First-principles data

- hcp Hf, under an applied pressure of 4.5 GPa: CHGNet 0.3.0 (machine-learned potential) volume 21.4 Å³/atom; vs experiment: Hf (P63/mmc) at ambient pressure: volume = 22.38 Å³/atom (diffraction)
- antifluorite K₂Se: r2SCAN (remark: doubtful) hole mass (harmonic mean over directions) 8.359 m_e
- HfZr₃N₄ (#65), +1.12% shear, axes [100] and [001]: PET-OMat-S (machine-learned potential) energy relative to the unstrained cell 0.899 meV/atom, shear stress 2.120 GPa
- In₃GaO₆ (#146), +3.6% shear, axes [0001] and [112̄0]: SevenNet-0+D3(BJ) (machine-learned potential) energy relative to the unstrained cell 2.725 meV/atom, shear stress 1.992 GPa
- Pb₂HfTiO₆ (#160): PBE (remark: doubtful) shortest distance from Pb to another atom 2.463 Å
- SnGe3Te4 (C2/m), -2.4% uniaxial strain along [100]: LDA energy relative to the unstrained cell 3.291 meV/atom, uniaxial stress, positive in tension -1.638 GPa
- LiSbCrO₄ (#95): PBE+U lattice constant a 6.493 Å, lattice constant c 7.860 Å
- Ca₂AgSn (#38): PET-MAD-S 1.6 (machine-learned potential) (remark: doubtful: it relaxed to a cell whose proportions differ from the given one's by over 8%) volume 28.5 Å³/atom
- LuFe₂ (#227): LDA net moment 0.86 μB/atom; vs experiment: saturation moment per atom = 0.99 μB (4.2 K, saturation magnetization)
- Pb₃Ti₂O₇ (#139), same cell size and shape as Pb₃Zr₂O₇: PBEsol (remark: doubtful) hole mass (harmonic mean over directions) 0.670 m_e
- Ta (#229), +1.5% biaxial strain parallel to (110): PBEsol calculated band gap 0.00 eV; vs experiment: unstrained Ta (Im-3m): band gap = 0 eV (a metal, no gap)
- Ag3MnO3 (P42/mnm): PBE+U net moment 0.55 μB/atom
- SnCl₄ (#13), same cell size and shape as ZrCl₄: PBE+D3(BJ) (remark: doubtful) hole mass (harmonic mean over directions) 2.388 m_e
- HfTaCN (#156), P3m1 site ordering, fraction of unlike pairs = 25%: PBE density of states within about 0.4 eV of the Fermi level 0.595 states/eV per atom
- PrMn9In2 (P4/mbm): PBE lattice constant a 8.544 Å, lattice constant c 5.052 Å
- LaTe (#186): PBEsol (remark: doubtful: it relaxed to a cell whose proportions differ from the given one's by over 8%) density of states within about 0.2 eV of the Fermi level 1.722 states/eV per atom, mean Fermi velocity 1.794 10⁵ m/s, energy relative to the rocksalt structure 666.2 meV/atom